r²SCAN+rVV10 predicts that CaMnSi2O6 (space group R-3) has a calculated bandgap of 1.66 eV.
HSE06 gives Cu2HgSiSTe2Se (space group Cm) a calculated bandgap of 1.09 eV.
r²SCAN+D3(BJ) predicts that Ti3S5Se (space group Cm) has a calculated bandgap of 0.00 eV.
Experiment gives unstrained Au (Fm-3m) a band gap of 0 eV (a metal, no gap). HSE06 gives Au (space group Fm-3m) (-3% uniaxial strain along [001]) a calculated bandgap of 0.00 eV.
In the lab, MgSe (zinc blende, F-43m) shows a band gap of 4.05 eV (300 K). LDA predicts that NaCl-type magnesium selenide has a calculated bandgap of 1.71 eV.
PBEsol gives Au2Cu3 (space group I4/mmm) (at 3 GPa) a calculated bandgap of 0.00 eV.
GW (G₀W₀@PBE) predicts that MgCd2S3 (space group P3m1) has a calculated bandgap of 2.52 eV.
LDA (VWN) gives ordered Ta0.5Nb1.5Se (space group P4mm) (biaxial ε∥ = -3%, (001) plane) a calculated bandgap of 0.00 eV.
HSEsol predicts that Mg3Y3AgSi2 (space group P-62m) has a calculated bandgap of 0.00 eV.
DD-r²SCANH+SOC gives Ga2BAlN3P (space group Pm) a calculated bandgap of 2.24 eV.
As measured, unstrained PtAl (cubic chiral B20 (FeSi type), P213) has a band gap of 0 eV (metallic, no gap). r2SCAN gives B20 PtAl (+0.75% [110]/[001] shear strain) a calculated bandgap of 0.00 eV.
Experimentally, unstrained AgF (rocksalt, Fm-3m) has a band gap of 2.8 eV (indirect). r2SCAN gives AgF (argentous fluoride) (space group I4/mmm) (constrained to the HgF lattice) a calculated bandgap of 0.18 eV.
r²SCAN+rVV10 predicts that Sn2Si3 (space group Cm) (on the lattice of Ge2Si3) has a calculated bandgap of 0.00 eV.
SG4 gives Rb2I2Br3Cl (space group R3m) a calculated bandgap of 1.88 eV.
r2SCAN gives InSnSb (space group P63mc) (-1.2% uniaxial deformation along [0001]) a calculated bandgap of 0.00 eV.
r²SCAN+D3(BJ) predicts that SrCaO2 (space group I41/amd) has a calculated bandgap of 3.96 eV.
HSE06 gives SrPd2Sn (space group C2/m) a calculated bandgap of 0.00 eV.
DD-RSH-CAM+SOC gives CdZn5S4Se2 (space group P3m1) (+1.12% [11-20]/[1-100] shear strain) a calculated bandgap of 2.17 eV.
mBEEF gives Ca2Rh3As (space group R-3m) (+1% biaxial strain in the (0001) plane) a calculated bandgap of 0.00 eV.
HSE06 predicts that TaVCu6Zn4 (space group I4/mmm) (at 20 GPa) (remark: doubtful: it relaxed to a cell whose proportions differ from the given one's by over 8%) has a calculated bandgap of 0.00 eV.
Measurements on In0.5Ga0.5N (alloy, wurtzite, P63mc) find a band gap of 1.75 eV (film, 295 K, optical absorption). r²SCAN-L gives ordered In0.5Ga0.5N (space group P3m1) (-2% uniaxial deformation along [0001]) a calculated bandgap of 0.49 eV.
In the lab, Mg0.5Zn0.5O (alloy) shows a band gap of 4.5 eV (film). HSE06 predicts that ordered Mg0.5Zn0.5O (space group C2/m) (at 2.5 GPa) has a calculated bandgap of 4.12 eV.
Experimentally, unstrained Al2O3 (phase not stated) has a band gap of 9.2 eV. M06-SX gives Al2O3 (aluminum(III) oxide) (space group R3m) (biaxial ε∥ = +1.2%, (10-10) plane) a calculated bandgap of 6.53 eV.
r2SCAN predicts that TaNb2Ti2N5 (space group P3m1) has a calculated bandgap of 0.00 eV.
QSGW predicts that Ga3AlP2Sb2 (space group Cmm2) has a calculated bandgap of 1.14 eV.
HSE06 gives AuAlSe2 (space group C2/c) a calculated bandgap of 1.56 eV.
In the lab, OsSi (P213) shows a band gap of 0.34 eV (cubic FeSi type, 300 K). LDA predicts that B20 osmium monosilicide has a calculated bandgap of 0.49 eV.
HSE06 predicts that MnFe2ZnN (space group P4/mmm) (+2% (110) biaxial strain, out-of-plane dimension fixed) has a calculated bandgap of 0.00 eV.
Measurements on TeO2 (α, P41212) find an optical gap of 3.75 eV. DD-r²SCANH predicts that TeO2 (tellurium(IV) oxide) (space group C2) has a calculated bandgap of 4.45 eV.
Experimentally, Sc2Se3 (Fddd) has a band gap of 2.13 eV. r²SCAN0 gives Sc2Se3 (scandium sesquiselenide) (space group Immm) a calculated bandgap of 2.41 eV.
PBEsol+DMFT gives Ru7Al2 (space group P-3m1) (on the lattice of Fe7Al2) a calculated bandgap of 0.00 eV.
HSE06 gives TiCuZnGa (space group Pmmm) a calculated bandgap of 0.00 eV.